Calculated properties

With DFT (r2SCAN), we obtain for SrGa2 [P6/mmm] (ε_[1-100] = -0.8%, uniaxial) a V/N of 25.7 Å3/atom.
With PET-MAD-S 1.6 (machine-learned potential), we obtain for cubic perovskite LaAlO3 ((111) plane strained biaxially by +3%) a V/N of 11.3 Å3/atom. When unstrained LaAlO3 (Pm-3m) is measured, the volume is 11.11 Å³/atom (diffraction).